First-principles data

We ran Stillinger-Weber (force field) on ordered Cd0.25Hg0.25Zn0.5S [No. 8] (under biaxial strain of -2% in the (100) plane) and found that its ΔE vs. the undeformed cell is 8.031 meV atom⁻¹ and its average in-plane stress (σxx + σyy)/2 (tensile > 0) is -2.828 GPa.

We ran LDA on LiHgB2C2 [No. 164] and found that its calculated energy band gap is 0.00 eV.

We ran HSEsol on Cs3Mn2CrF12 [Amm2] and found that its largest atomic spin magnetic moment is 3.276 μ_B.

When Bi2Se [No. 164] (under biaxial strain of -0.5% in the (0001) plane) is calculated with rVV10, the volume is 32.3 Å^3/atom.

We ran Tersoff (force field) on diamond-cubic germanium and found that its volume is 22.6 Å^3/atom. When it is measured, the volume is 22.64 Å³/atom (298 K, diffraction).

We ran rev-vdW-DF2 on InAuB2C2 [P-3m1] and found that its formation energy per atom is 0.41 eV atom⁻¹.

When niobium diboride [No. 191] (at a pressure of 16 GPa) is calculated with PBE, the N(E) within ~0.2 eV of EF is 0.321 states/eV per atom and the avg. Fermi velocity vF is 8.557 10⁵ m/s.

We ran PBEsol on Pt6STe5 [No. 8] (under +3.6% shear between [100] and [010]) and found that its N(E) within ~0.4 eV of EF is 0.465 states/eV per atom, its ΔE vs. the undeformed cell is 2.792 meV atom⁻¹ and its stress in shear is 1.163 GPa.